Calculations on Rb2Li5TlCo6W4O22 (space group P3) with r²SCAN+U yield a maximum local magnetic moment of 2.44 μB, a μ_0M_s of 0.00 T and a lowest energy among non-FM spin configurations, referenced to FM of -67.6 meV per magnetic atom.

Calculations on cuprous ferrite (CuFeO<sub>2</sub>) (space group R-3, No. 148) with HSE06 (remark: the magnetic order is undecided) yield a maximum local magnetic moment of 3.80 μB, a μ_0M_s of 0.00 T and a lowest energy among non-FM spin configurations, referenced to FM of -167 meV per magnetic atom. In experiments on CuFeO2 (delafossite, rhombohedral, R-3m), the saturation moment per atom is 1.25 μB (powder, in a saturating field, 8 K, pulsed-field magnetization). In experiments on CuFeO2 (R-3m), the ordered moment is 4.4 μB (for Fe, by neutron diffraction).

Calculations on Sc<sub>4</sub>Si (space group Pbcm, No. 57) with r2SCAN yield a mean atomic volume of 22.8 Å3/atom.

Calculations on Mn2FeSbO6 (space group R3) with r²SCAN+U yield a calculated lowest direct bandgap of 1.76 eV.

Calculations on the (100) surface plane of NaZnBi (space group Pnma, No. 62) with r²SCAN+rVV10 yield a specific surface energy of 0.45 J m⁻².

With r2SCAN, we obtain for BaHfAg<sub>4</sub> (space group Pmma, No. 51) a theoretical density of 8.47 g/cm^3, an energy above the convex hull of competing phases of 37 meV/atom, a cohesive energy of 3.46 eV per atom and a density of states at the Fermi energy of 0.44 per eV per atom.

With r2SCAN, we obtain for MnGeSi<sub>2</sub>N<sub>5</sub> (space group Cm, No. 8) a mean atomic volume of 11.6 Å3/atom.

With the learned potential PET-OMATPES, at its own relaxed structure and not DFT's, we obtain for MnAl<sub>2</sub> (space group P4/nmm, No. 129) a mean atomic volume of the MLFF-optimized structure of 14.14 Å3/atom, a MLIP formation energy (MLIP-relaxed structures) of -0.289 eV per atom and a ΔE<sub>MLIP</sub> vs. competing phases (all phases MLIP-relaxed) of 3 meV/atom.

With r²SCAN+rVV10, we obtain for silicon disulfide (SiS<sub>2</sub>) (space group P2<sub>1</sub>/c, No. 14) a theoretical density of 2.23 g/cm^3, an energy above the convex hull of competing phases of -460 meV/atom and a cohesive energy of 4.41 eV per atom. In the lab, SiS2 (Ibam) shows a density of 2020 kg/m³ (298 K) and a cohesive energy of 4.21 eV per atom (heats of formation).

Calculations on YBiSnO6 (space group Pna21) with r²SCAN+rVV10 yield a theoretical density of 7.31 g/cm^3, an energy above the convex hull of competing phases of 29 meV/atom and a cohesive energy of 5.20 eV per atom.

With r2SCAN, we obtain for MnIr<sub>4</sub>AlB<sub>2</sub> (space group R-3m, No. 166) a bulk modulus K of 257 GPa.

Calculations on MgZn<sub>4</sub>VO<sub>6</sub> (space group C2/m, No. 12) with r²SCAN+U yield a bulk modulus K of 186 GPa.

Calculations on NbV<sub>2</sub>As<sub>3</sub> (space group P-6m2, No. 187) with r2SCAN yield a theoretical density of 6.84 g/cm^3, a cohesive energy of 4.76 eV per atom and a density of states at the Fermi energy of 0.315 per eV per atom.

Calculations on SnMoO5 (space group Cc) with r²SCAN+rVV10 yield a formation enthalpy of -1.90 eV per atom.

Calculations on PdRuMoO<sub>6</sub> (space group Pnnn, No. 48) with r2SCAN yield a mean atomic volume of 11.5 Å3/atom.

Calculations on SrMoFe (space group Cmcm, No. 63) with r2SCAN yield a mean atomic volume of 28.4 Å3/atom.